First-principles data

high quartz (SiO<sub>2</sub>) by PET-MAD-S 1.6 (machine-learned potential) => mean atomic volume 14 Å³ per atom [experiment: volume 13.23 Å³/atom (diffraction)]
SiC [P-6m2, no. 187] by DFT (PBE) => mean atomic volume 9 Å³ per atom [experiment: SiC (27-layer polytype, R3m): volume 10.34 Å³/atom (diffraction)]